Computed values

Task: estimate the PBEsol+U result for the (100) surface of titanium(IV) oxide(B) (film thickness 11.5 Å).
Answer: calculated electronic band gap 3.16 eV
Measurements on TiO2 (TiO2 (B), C2/m) find a band gap of 3.0 eV (n-type).

Q: What does optB88-vdW give for Mo2S3Se [P21/m]?
A: The calculated electronic band gap is 0.81 eV.
In experiments on Mo2S3Se (alloy, P63/mmc), the optical gap is 1.79 eV (1 layer, photoluminescence).

Q: What does HSE give for the (010) surface of monoclinic TaVO5 [P2_1/m, monoclinic] (film thickness 9.3 Å)?
A: The calculated electronic band gap is 2.62 eV.

Q: What does GGA-PBE give for the (11-20) surface of rhombohedral Ge5Si2C3 [R3m, rhombohedral] (film thickness 3.5 Å)?
A: The calculated electronic band gap is 0.00 eV.